{"compound": "cubic Laves phase LaMg₂", "method": "r²SCAN", "average volume per atom [Å³/atom]": 28.3, "measured": "volume 28.27 Å³/atom (diffraction)"}